dehydrated dioptase (CuSiO3); r²SCAN+U; shear modulus: 35 GPa; Young's modulus: 93 GPa
tetragonal Mn7Pt9(112) (I4/mmm, No. 139); r2SCAN; work function: 4.4 eV
beta-Si3N4 (P63/m); HSE06; calculated band gap: 5.8 eV; vs experiment: Si3N4 (amorphous): band gap 5.0 eV (stoichiometric)
NaGaSi2O6 (C2/c), temperature: 300; Boltzmann equation in the hybrid HSE06; mean lattice thermal conductivity at 300 K by the Boltzmann equation in HSE06: 6.12 W/(m K); lattice thermal conductivity in HSE06 at 300 K in the worst direction: 4.93 W/(m K); ratio of the best direction's lattice thermal conductivity to the worst's at 300 K by the Boltzmann equation in HSE06: 1.68; mean width of the phonons, as a share of their frequency, at 300 K by the Boltzmann equation in HSE06: 1.84 %; share of the lattice thermal conductivity that is tunnelling between modes at 300 K by the Boltzmann equation in HSE06: 8.64 %
cubic RuSb12O20 (I23, No. 197); r²SCAN, averaged at 300 K, over all directions; mean hole mass: 6.39 mₑ
tetragonal SrIr2In2(112) (I4/mmm, No. 139); r²SCAN+rVV10; work function: 4.2 eV
lithium niobite (LiNbO2); r2SCAN; volume: 10 Å³/atom; vs experiment: volume 9.66 Å³/atom (diffraction)
SrSm2Al2O7 (I4/mmm); r²SCAN0 (remark: 4f moments left out); net magnetic moment: 0.0 μB/atom